Calculated properties

compound	symmetry	case	theory	computed energy gap [eV]	measured
Mo2Os	Cmcm	-	r2SCAN meta-GGA	0.00	-
CrSb2S4Br	C2/m	-	r2SCAN+rVV10	1.16	-
molybdenum trioxide	R3c	-	DD-r2SCANH with spin-orbit coupling	4.12	MoO3 (orthorhombic alpha-MoO3, Pnma): band gap = 3.2 eV
BaVO3F	Pnma	-	HSE06 hybrid DFT	4.59	-
Nb5Sb4	I4/m	-	r2SCAN meta-GGA	0.00	band gap = 0 eV (a metal, no gap)
CaPtP2	Cmcm	-	HSE06 hybrid DFT	0.00	-
InGa2AsP2	C2	-	HSE06 hybrid DFT	1.76	-
Li3TlF6	R3	-	HSE06 hybrid DFT	5.24	-
Zr2N2Se	P63/mmc	-	HSE06 hybrid DFT	1.16	-
Tl3V5O14	P31m	-	HSE06 hybrid DFT	2.92	-
LuPdIn	P-62m	-	r2SCAN meta-GGA	0.00	-
ScSI	Pmmn	-	DD-r2SCANH with spin-orbit coupling	2.82	-
GePS	C2	-	HSE06 hybrid DFT	2.72	-
BeAs2	C2221	-	HSE06 hybrid DFT	1.56	-
Cs2AgMoCl6	Fm-3m	-	HSE06 hybrid DFT	2.73	-
ordered K0.5Na0.5BeF3	P1	-	HSE06 hybrid DFT	9.12	-
CsK2Ag3As2	R-3m	-	HSE06 hybrid DFT	1.55	-
silver lanthanum molybdate	I-4	-	HSE06 hybrid DFT	4.01	-
silver hexafluorogermanate	P-31m	-	HSE06 hybrid DFT	3.56	-
KThSe4	Cmmm	-	DFT (PBEsol)	0.00	-
TiAsTe	Immm	-	rev-vdW-DF2	0.00	-
MgPtHg8	P4/mmm	no spin	r2SCAN meta-GGA	0.00	-
RbB2F7	C2	-	HSE06 hybrid DFT	10.58	-
Li9Cr2F15	Cm	-	PBE0	6.68	-